Simulation summary

[PBE+D3(BJ)] BiSbSe₃ (Pnma, no. 62), -2% uniaxial strain along [010]: mean atomic volume = 26.7 Å^3/atom
[PET-OMat-S (machine-learned potential)] TaZr₂P₃ (I4/mmm, no. 139): mean atomic volume = 17.7 Å^3/atom
[MACE-MPA-0 (machine-learned potential)] C1b MnPtSb: mean atomic volume = 20.4 Å^3/atom; vs measured: volume = 19.81 Å³/atom (diffraction)
[PET-OMat-S+D3(BJ) (machine-learned potential)] Ti₃GeO₈ (Cm, no. 8): mean atomic volume = 11.4 Å^3/atom
[DFT (PBE)] FeGa₂Se₄ (I4̄2m, no. 121): mean atomic volume = 24.9 Å^3/atom
[PET-MAD-S 1.6 (machine-learned potential)] NbMoO₄ (Pmn2₁, no. 31): mean atomic volume = 11.4 Å^3/atom
[MACE-MPA-0 (machine-learned potential)] Hf₂ZrGeSe₈ (R3m, no. 160): mean atomic volume = 22.1 Å^3/atom
[DFT (r2SCAN)] RuCo3Si8 (R-3m), at 7.5 GPa: mean atomic volume = 12.6 Å^3/atom